At the DFT-HSE06 level, substitutional indium on the cadmium site (In_Cd) (site 2 of 2) in ZnCdO2 (P2) (substitution level 1/6) shows a calculated largest eigenvalue gap in the neighborhood of the Fermi level of 1.129 eV and a calculated energy separation between the highest filled and lowest empty states of 0.000 eV.
When LuVO4 (I41/amd) is measured, the band gap is 3.79 eV (normal-incidence reflectance maximum). At the HISS level, scheelite-type LuVO4 (I41/a) shows a calculated largest eigenvalue gap in the neighborhood of the Fermi level of 4.875 eV and a calculated energy separation between the highest filled and lowest empty states of 4.875 eV.
In the lab, Ba2BiTaO6 (R-3) shows a band gap of 3.2 eV (film, 40 nm, optical absorption). At the DFT-HSE06 level, a neutral Bi-on-Ta antisite in Ba2BiTaO6 (R-3) (40-atom cell) (remark: doubtful) shows a calculated largest eigenvalue gap in the neighborhood of the Fermi level of 0.865 eV.
At the DFT-HSE06 level, substitutional selenium on the sulfur site (Se_S) (site 1 of 3) in SrPS3 (P2_1/c) (substitution level 1/24) shows a calculated largest eigenvalue gap in the neighborhood of the Fermi level of 4.213 eV and a calculated energy separation between the highest filled and lowest empty states of 4.213 eV.
At the DFT-HSE06 level, a neutral missing fluorine atom (v_F) (site 3 of 3) in Y2FrF7 (Cmmm) (simulation box of 30 atoms) shows a calculated largest eigenvalue gap in the neighborhood of the Fermi level of 6.479 eV, a calculated energy separation between the highest filled and lowest empty states of 1.360 eV, a net spin magnetization integrated over the cell of 1 Bohr magnetons and a largest local magnetic moment (spin contribution) of 0.062 Bohr magnetons.
At the DD-RSH-CAM level, substitutional cadmium on the gallium site (Cd_Ga) in GaSc3O6 (Cmc2_1) (substitution level 1/4) shows a calculated largest eigenvalue gap in the neighborhood of the Fermi level of 4.058 eV, a calculated energy separation between the highest filled and lowest empty states of 2.091 eV, a net spin magnetization integrated over the cell of 1 Bohr magnetons and a largest local magnetic moment (spin contribution) of 0.699 Bohr magnetons.
At the DD-RSH-CAM level, BiAuO2 (C2/m) shows a calculated largest eigenvalue gap in the neighborhood of the Fermi level of 2.491 eV and a calculated energy separation between the highest filled and lowest empty states of 2.491 eV.
Experiment gives PbO2 (β, P42/mnm) an optical gap of 1.7 eV. According to DFT-HSE06, PbO2 (Pnnm) has a calculated largest eigenvalue gap in the neighborhood of the Fermi level of 0.406 eV and a calculated energy separation between the highest filled and lowest empty states of 0.406 eV.
At the DFT-HSE06 level, substitutional germanium on the gallium site (Ge_Ga) (site 1 of 2) in AlGaB2N4 (P3m1) (x_Ge = 12.5%) shows a calculated largest eigenvalue gap in the neighborhood of the Fermi level of 2.853 eV and a calculated energy separation between the highest filled and lowest empty states of 0.000 eV.
According to CAM-B3LYP, neutral antisite germanium on the silicon sublattice (Ge_Si) (site 1 of 4) in Si8C7Ge (Amm2) (simulation box of 32 atoms) has a calculated largest eigenvalue gap in the neighborhood of the Fermi level of 4.009 eV and a calculated energy separation between the highest filled and lowest empty states of 4.009 eV.
At the HLE17 level, substitutional nitrogen on the oxygen site (N_O) (2-fold site) in V2NiO6 (Amm2) (x_N = 16.7%) (remark: doubtful) shows a calculated largest eigenvalue gap in the neighborhood of the Fermi level of 0.474 eV and a calculated energy separation between the highest filled and lowest empty states of 0.474 eV.
According to DD-PBE0, substitutional bismuth on the magnesium site (Bi_Mg) (site 2 of 2) in ZnMg2S3 (Cc) (substitution level 1/12) has a calculated largest eigenvalue gap in the neighborhood of the Fermi level of 1.803 eV, a calculated energy separation between the highest filled and lowest empty states of 1.803 eV, a net spin magnetization integrated over the cell of 1 Bohr magnetons and a largest local magnetic moment (spin contribution) of 0.305 Bohr magnetons.
According to GW (G0W0@r2SCAN), substitutional arsenic on the bismuth site (As_Bi) (site 3 of 4) in Bi4MgO8 (P1) (substitution level 1/8) (remark: doubtful) has a calculated largest eigenvalue gap in the neighborhood of the Fermi level of 2.041 eV.
At the DFT-HSE06 level, the neutral vanadium self-interstitial in TlGeVCl6 (P312) (simulation box of 27 atoms) shows a calculated largest eigenvalue gap in the neighborhood of the Fermi level of 2.270 eV, a calculated energy separation between the highest filled and lowest empty states of 0.252 eV, a net spin magnetization integrated over the cell of 11 Bohr magnetons and a largest local magnetic moment (spin contribution) of 2.567 Bohr magnetons.
According to LAK, AlCuI4 (I-4) has a calculated largest eigenvalue gap in the neighborhood of the Fermi level of 3.131 eV and a calculated energy separation between the highest filled and lowest empty states of 3.131 eV.
At the DFT-HSE06 level, a neutral missing oxygen atom (v_O) (site 3 of 4) in SiP2O7 (P2_1/c) (simulation box of 40 atoms) shows a calculated largest eigenvalue gap in the neighborhood of the Fermi level of 5.820 eV and a calculated energy separation between the highest filled and lowest empty states of 5.820 eV.